## delta′-LiAl₃ in Pm3̄m, [111] axis strained uniaxially by +0.75%
DFT-LDA results
mean atomic volume: 15.7 Å³/atom

## NiCu₃ in Cmmm, +2.4% biaxial strain parallel to (100)
EAM (force field) results
mean atomic volume: 12.1 Å³/atom

## ordered Si₁.₅Ge₀.₅C in P3m1
GGA-PBEsol results
mean atomic volume: 13.0 Å³/atom

## gamma-germanium telluride in Pnma, +1% biaxial strain parallel to (001)
rev-vdW-DF2 results
mean atomic volume: 27.4 Å³/atom
experiment: unstrained GeTe (Fm-3m): volume = 27.27 Å³/atom (diffraction)